We ran rev-vdW-DF2 on Al₃B₅As₈ [Pm] (P = 2 GPa) and found that its mean atomic volume is 16.5 A^3/atom. When TlMnZrF7 [Cmcm] is calculated with PBE+U, the mean atomic volume is 15.9 A^3/atom. In the lab, TlMnZrF7 (P21/m) shows a volume of 15.17 Å³/atom (293 K, diffraction). We ran SevenNet-0 (machine-learned potential) on ordered Sn₀.₂₅Si₀.₂₅Ge₀.₅ [Pm] ((100) in-plane biaxial strain of -0.75%) and found that its mean atomic volume is 25.3 A^3/atom. When BiF3 [Fm-3m] is calculated with LDA, the mean atomic volume is 11.0 A^3/atom. In experiments on it, the volume is 12.09 Å³/atom (295 K, diffraction). We ran PET-OMat-S (machine-learned potential) on TiWAl₆ [P4/mmm] and found that its mean atomic volume is 15.4 A^3/atom. When wurtzite AlP [P63mc] (at 0.5 GPa) is calculated with PBEsol, the mean atomic volume is 20.4 A^3/atom. We ran PET-OMAD-S (machine-learned potential) on HfSiO₄ [P-6m2] and found that its mean atomic volume is 22.9 A^3/atom. Experimentally, HfSiO4 (I41/amd) has a volume of 10.73 Å³/atom (diffraction). When beta-GaSe [P6₃/mmc] is calculated with PBE+D3(BJ), the mean atomic volume is 24.5 A^3/atom. In experiments on it, the volume is 24.13 Å³/atom (diffraction). We ran r2SCAN+D3(BJ) on ZrSn₂S₆ [C2/m] ((001) in-plane biaxial strain of -0.75%) and found that its mean atomic volume is 22.8 A^3/atom. We ran LDA on CoAl₂O₄ [Fd-3m] and found that its mean atomic volume is 9.2 A^3/atom. We ran LDA on GaB5N3P3 [Amm2] and found that its mean atomic volume is 12.6 A^3/atom. When Ba₂ZnSb₂ [Ibam] is calculated with PET-MAD-S 1.6 (machine-learned potential), the mean atomic volume is 35.8 A^3/atom. When it is measured, the volume is 35.37 Å³/atom (200 K, diffraction). We ran PBEsol on La₂InAl₂Sb [Imm2] and found that its mean atomic volume is 26.2 A^3/atom. We ran PBE+rVV10L on trigonal Te and found that its mean atomic volume is 33.4 A^3/atom. In experiments on Te (P3121), the volume is 34.00 Å³/atom (diffraction). We ran PET-MAD-S 1.6 (machine-learned potential) on GeSiN₂O [Cm] (uniaxially strained by -1% along [100]) and found that its mean atomic volume is 12.6 A^3/atom. When SnHfSiO6 [P2] (-1% biaxial strain in the (001) plane) is calculated with PBE, the mean atomic volume is 20.2 A^3/atom.